With PBE+D3, we obtain for the (0001) surface of beta-Si3N4 in P63/m (4.4 Å film) (remark: doubtful: it includes the strain energy of another functional's geometry) a surface energy γ of 3.06 J m-2. Experiment gives Si3N4 (phase not stated) a mean surface energy of 1.8 J/m² (clean powder surface). Calculations on the (11-20) surface of TiTaSi2 in R-3m (5.4 Å film) with optB86b-vdW yield a mean density of states in a window of roughly ±0.2 eV centred on EF of 0.960 states/eV per atom. Calculations on AuCu2Al in Pmmm with AM05 (remark: doubtful: it includes the strain energy of another functional's geometry) yield an E_f of -0.19 eV per atom. With PET-OMAD-S (machine-learned potential), we obtain for a Ta3Ge4Si2(0 0 1) slab in C222 (6.7 Å thick film) a surface energy γ of 1.71 J m-2. Calculations on an ultrathin sheet of Sn2GeS2Se4 in Cm (number of layers: 2) with HSE06@PBE yield a calculated minimum vertical band gap of 0.877 eV. With PBEsol, we obtain for TiRe in Cmmm (remark: doubtful: it includes the strain energy of another functional's geometry) an E_f of -0.33 eV per atom. With PBE+D3(BJ), we obtain for a neutral vacancy on the Se sublattice in tetradymite-type Sb2SeTe2 in R-3m (+2% biaxial (0001) strain, 35-atom supercell, elemental reference states) (remark: doubtful) an E_form of 2.01 eV. With PBEsol, we obtain for a neutral vacancy on the O sublattice (site 1 of 2) in iridium oxide in Cmmm (+1% biaxial strain in the (110) plane, 24-atom supercell) a mean density of states in a window of roughly ±0.4 eV centred on EF of 0.498 states/eV per atom. Calculations on a ZrCuSiAs(1 0 0) slab in P4/nmm (7.3 Å thick film) with optB86b-vdW (remark: doubtful: it includes the strain energy of another functional's geometry) yield a surface energy γ of 1.86 J m-2. With AM05, we obtain for cobalt in Fm-3m a net magnetic moment μ of 1.60 Bohr magnetons per atom. Measurements on Co (Fm-3m) find a saturation moment per atom of 1.751 μB (β). Calculations on an O2-LCO(11-20) slab (4.2 Å thick film) with PBEsol yield a surface energy γ of 2.20 J m-2. With PBEsol, we obtain for ordered InP0.5Sb0.5 in P3m1 (remark: doubtful) an elastic constant C44 of 18.96 GPa, a Poisson's ratio (Voigt–Reuss–Hill average) of 0.305, a polycrystalline longitudinal elastic wave velocity vl of 3.921 km/s, a vt (polycrystal) of 2.078 km/s and a θD from elastic constants of 223.0 K. Calculations on a Nb-for-Mo substitution in ordered W0.8Mo0.2 in R-3m (1/7 substitution) with r2SCAN (remark: doubtful: it includes the strain energy of another functional's geometry) yield a ΔE_sub of -0.32 eV. With rev-vdW-DF2, we obtain for a sheet of CdSnCl4 in C2/m (2 layers) an EA of 4.05 eV. Calculations on FeB-type hafnium monosilicide in Pnma with optB88-vdW yield a cell volume per atom of 17.2 Å³/atom. Experimentally, HfSi (Pnma) has a volume of 16.97 Å³/atom (diffraction). With r2SCAN, we obtain for iron(II) selenide in P6_3/mmc a net magnetic moment μ of 1.27 Bohr magnetons per atom. Calculations on the (100) surface of monoclinic InGaO3 in C2/m (19.0 Å film) with LDA yield a VBM depth below vacuum of 6.94 eV. Calculations on an Al-for-Sn substitution in ZrSnTe4 in P-3m1 (1/4 substitution) with rVV10 yield a ΔE_sub of -0.55 eV. Calculations on the (100) surface of Au4O3S3 in C2 (8.6 Å film) with PBEsol (remark: doubtful: it includes the strain energy of another functional's geometry) yield a surface energy γ of 1.10 J m-2. With PBE, we obtain for AgCuGeSe3 in Cm a calculated VBM–CBM gap of 0.00 eV. Calculations on Pb4SnS2Se3 in R-3m with SevenNet-0 (machine-learned potential) yield a lowest ω_opt(Γ) (< 0 if imaginary) of 11.90 1/cm. Calculations on a (110) thin film of ordered Ta0.25Nb0.75 (thickness: approx. 12 Å) with PBE yield a work function of 4.59 eV. With PBEsol+D3(BJ), we obtain for a sulfur(11-20) slab in Pm-3m (8.9 Å thick film) a calculated VBM–CBM gap of 0.00 eV. In the lab, bulk S (Fddd) shows a band gap of 2.6 eV (300 K). Calculations on a L12-ordered Fe3Pt(1 1 1) slab (4.3 Å thick film) with PBE yield an average nearest-neighbor distance of 2.605 Å, a film thickness measured between the outermost atomic centers of 2.174 Å and a minimum nearest-neighbour distance of 2.592 Å. With PBEsol, we obtain for a P-for-C substitution in HfZr2CN2 in P3m1 (25% P doping) a mean density of states in a window of roughly ±0.4 eV centred on EF of 0.302 states/eV per atom. With r2SCAN, we obtain for Sr2GaSbO6 in I4/m a calculated VBM–CBM gap of 2.25 eV. When Sr2GaSbO6 (I4/m) is measured, the band gap is 3.83 eV (B-site ordered tetragonal double perovskite, powder, 300 K, diffuse reflectance). Calculations on a neutral vacancy on the O sublattice (site 3 of 4) in YScSi2O7 in C2 (33-atom host supercell, chemical potentials taken from the elemental phases) with MACE-MPA-0 (machine-learned potential) yield an E_form of 5.97 eV. Calculations on the (100) surface of In2TeS in Pmn21 (8.4 Å film) with LAK yield a VBM depth below vacuum of 5.52 eV. With LDA, we obtain for In4NP2As in R3m (remark: doubtful: it includes the strain energy of another functional's geometry) an E_f of -0.09 eV per atom. Calculations on FeNiAl2 in Fm-3m with PET-OMat-S (machine-learned potential) yield a cell volume per atom of 11.8 Å³/atom. Calculations on a neutral vacancy on the In sublattice (4-fold site) in In2Al4N5P in P3m1 (36-atom host supercell) with LDA yield a mean density of states in a window of roughly ±0.4 eV centred on EF of 0.231 states/eV per atom. Calculations on Ta2NbN3 in P-6 with PBE yield a mean density of states in a window of roughly ±0.4 eV centred on EF of 0.124 states/eV per atom, a Hill shear modulus of 176.9 GPa, a VRH-averaged elastic modulus E of 442.3 GPa, an elastic constant C11 of 508.4 GPa, an elastic constant C12 of 201.4 GPa and an elastic constant C13 of 152.0 GPa.